Computed values

PbZnO2 (P4mm, tetragonal), uniaxially strained by +2.4% along [110]
functional: rev-vdW-DF2
cell volume per atom: 16 Å³ per atom

Al4PAs3 (R3m, rhombohedral), under biaxial strain of -1.5% in the (0001) plane
functional: DFT-PBEsol
cell volume per atom: 22 Å³ per atom

fcc Pt
functional: AM05
cell volume per atom: 15 Å³ per atom
expt.: volume = 15.09 Å³/atom (diffraction)

Mg3HgSTe3 (Pmm2, orthorhombic), uniaxially strained by +1% along [100]
functional: PET-MAD-S 1.6 (machine-learned potential)
cell volume per atom: 31 Å³ per atom

Ta3Co8Al (C2/m, monoclinic)
functional: DFT-PBE
cell volume per atom: 12 Å³ per atom

InAlP2 (P-4m2, tetragonal), uniaxially strained by -2% along [001]
functional: MACE-MPA-0 (machine-learned potential)
cell volume per atom: 23 Å³ per atom

alpha-Cr2O3, uniaxially strained by +2.25% along [11-20]
functional: DFT-PBEsol
cell volume per atom: 9 Å³ per atom
expt.: unstrained Cr2O3 (R-3c): volume = 9.65 Å³/atom (diffraction)

AlYO3 (P3m1)
functional: BLYP
remark: doubtful: it relaxed to a cell whose proportions differ from the given one's by over 8%
cell volume per atom: 14 Å³ per atom
expt.: AlYO3 (P63/mmc): volume = 12.34 Å³/atom (diffraction)

GaTaCGe (P3m1)
functional: DFT-PBE
cell volume per atom: 17 Å³ per atom

Sc3InN4 (Pm-3m, cubic), P = 20 GPa
functional: DFT (r2SCAN)
cell volume per atom: 11 Å³ per atom

BiFeVO5 (P-1)
functional: PBE+U
cell volume per atom: 15 Å³ per atom

RbInZr2O6 (I-42m, tetragonal), P = 6 GPa
functional: DFT-PBE
cell volume per atom: 13 Å³ per atom

ZB GaAs
functional: GFN1-xTB (tight binding)
cell volume per atom: 24 Å³ per atom
expt.: volume = 22.59 Å³/atom (diffraction)

NaFeO2 (P41212), started as P41212
functional: DFT-PBEsol
remark: not the ground state
cell volume per atom: 14 Å³ per atom
expt.: NaFeO2 (Pna21): volume = 13.60 Å³/atom (diffraction)

SnCdO2 (P4mm, tetragonal)
functional: PBE+D3(BJ)
cell volume per atom: 17 Å³ per atom

VPtTe4 (C2/m, monoclinic), uniaxially strained by -2.25% along [001]
functional: PBE+D3(BJ)
cell volume per atom: 24 Å³ per atom